InS (Pnma): calculated and measured properties

Volume. Measurements give 23.28 Å³/atom (diffraction). Calculations give 23.86 Å³/atom with MACE-MPA-0 (machine-learned potential), 23.41 Å³/atom with r2SCAN, 24.21 Å³/atom with PBE, 22.91 Å³/atom with PET-OMAD-S (machine-learned potential), 24.27 Å³/atom with PET-OMat-S (machine-learned potential) and 22.91 Å³/atom with PBEsol.